crystal & symmetry & case & theory & remark & result & experiment \\
\hline
Nb$_3$O$_{24}$Sc$_{11}$ & P1 & - & HSE06 & - & calculated smallest direct gap 4.84 eV & - \\
Sr9Ir5O24 & R-3c & - & HSE06 & - & calculated smallest direct gap 1.75 eV & - \\
M-yttrium tantalate & C2/c & - & HSE06 & - & calculated smallest direct gap 5.87 eV; calculated electronic band gap E$_g$ with SOC included 5.71 eV & optical gap = 5.0 eV (single crystal, absorption edge from Tauc plots of polarized transmittance), band gap = 5.0 eV (transmittance) \\
In$_2$K$_2$Se$_3$ & C2/c & spin-unpolarized & r²SCAN & - & calculated smallest direct gap 2.08 eV & - \\
O$_4$Se$_6$Si$_5$ & I-4 & - & r²SCAN & - & calculated smallest direct gap 3.13 eV & - \\
AlAsO$_6$Ti & P312 & - & HSE06 & - & calculated smallest direct gap 3.99 eV; calculated electronic band gap E$_g$ with SOC included 3.42 eV; mass density 4.92 g/cm^3; energy above the convex hull of competing phases 103 meV atom⁻¹ & - \\
1T-HfS2 & P-3m1 & - & r²SCAN+D4 & - & calculated smallest direct gap 2.24 eV & - \\
mercury sulfide & I4$_1$32 & - & r²SCAN+rVV10 & - & calculated smallest direct gap 0.86 eV & HgS (P3121): band gap = 2.0 eV (red form) \\
AgNaO$_4$Sc$_2$ & P6$_3$/mmc & - & HSE06 & - & calculated smallest direct gap 4.47 eV & - \\
Na$_2$O$_{13}$Si$_6$ & C2/c & - & HSE06 & - & calculated smallest direct gap 6.74 eV & - \\
AlBa$_2$InO$_5$ & P-6m2 & - & HSE06 & - & calculated smallest direct gap 3.76 eV; mass density 5.52 g/cm^3; energy above the convex hull of competing phases 22 meV atom⁻¹ & - \\
dicalcium silicate & Pna2$_1$ & - & HSE06 & - & calculated smallest direct gap 6.09 eV & - \\
alpha-hafnium molybdate & - & - & HSE06 & - & calculated smallest direct gap 4.78 eV; calculated electronic band gap E$_g$ with SOC included 4.65 eV & - \\
N$_4$SiSnSr$_2$ & P2$_1$ & - & HSEsol & - & calculated smallest direct gap 3.79 eV; mass density 5.43 g/cm^3; energy above the convex hull of competing phases 43 meV atom⁻¹ & - \\
Ge$_3$Se$_2$Te & P3m1 & - & HSE06 & - & calculated smallest direct gap 0.82 eV & - \\
Ba$_2$GeSr$_2$Te$_2$ & I-4 & - & HSE06 & - & calculated smallest direct gap 1.26 eV; calculated electronic band gap E$_g$ with SOC included 1.19 eV & - \\
As$_3$KO$_6$ & I-4 & - & HSE06 & - & calculated smallest direct gap 5.46 eV; calculated electronic band gap E$_g$ with SOC included 5.45 eV; mass density 2.59 g/cm^3; energy above the convex hull of competing phases 46 meV atom⁻¹ & - \\
Be$_2$MgSeTe$_2$ & P3m1 & - & HSE06 & - & calculated smallest direct gap 3.55 eV; calculated electronic band gap E$_g$ with SOC included 2.63 eV & - \\
OSe$_3$Si$_2$ & P-4n2 & - & HSE06 & - & calculated smallest direct gap 3.15 eV & - \\
Al$_2$MgN$_4$Sn & Pc & - & HSE06 & - & calculated smallest direct gap 3.52 eV; calculated electronic band gap E$_g$ with SOC included 3.52 eV & - \\
O$_{13}$Pb$_3$Ta$_4$ & R3m & - & r²SCAN & - & calculated smallest direct gap 3.55 eV & - \\
Al$_4$Cu$_3$SbSe$_6$ & R3 & - & HSE06 & - & calculated smallest direct gap 2.42 eV; calculated electronic band gap E$_g$ with SOC included 2.33 eV & - \\
KBF4 & P213 & - & r²SCAN & - & calculated smallest direct gap 8.92 eV & - \\
lead(IV) sulfide & Pa-3 & - & HSE06 & - & calculated smallest direct gap 1.83 eV & - \\
HgMo$_2$Te$_4$ & R-3m & - & HSE06+D3 & - & calculated smallest direct gap 1.71 eV; calculated electronic band gap E$_g$ with SOC included 1.02 eV; mass density 8.96 g/cm^3; energy above the convex hull of competing phases 25 meV atom⁻¹ & - \\
BPH & P63mc & - & HSE06 & - & calculated smallest direct gap 3.04 eV & - \\
HNa$_7$O$_4$ & P4/nmm & - & HSE06 & - & calculated smallest direct gap 3.55 eV & - \\
Cl$_8$In$_2$Mg$_3$ & P6$_3$/mmc & - & HSE06 & - & calculated smallest direct gap 3.87 eV & - \\
B$_2$O$_5$Si & P2$_1$2$_1$2$_1$ & - & HSE06 & - & calculated smallest direct gap 8.93 eV & - \\
F$_{30}$Sn$_3$Ti$_5$ & P1 & - & r²SCAN+U+rVV10 & - & calculated smallest direct gap 2.65 eV & - \\
Nd$_2$S$_2$Se & Pnma & - & HSE06 & 4f levels left out & calculated smallest direct gap 1.16 eV; calculated electronic band gap E$_g$ with SOC included 1.11 eV & - \\
RbCu2PaS4 & C2/m & - & HSE06 & - & calculated smallest direct gap 2.25 eV; calculated electronic band gap E$_g$ with SOC included 1.88 eV; mass density 4.82 g/cm^3; energy above the convex hull of competing phases -82 meV atom⁻¹ & - \\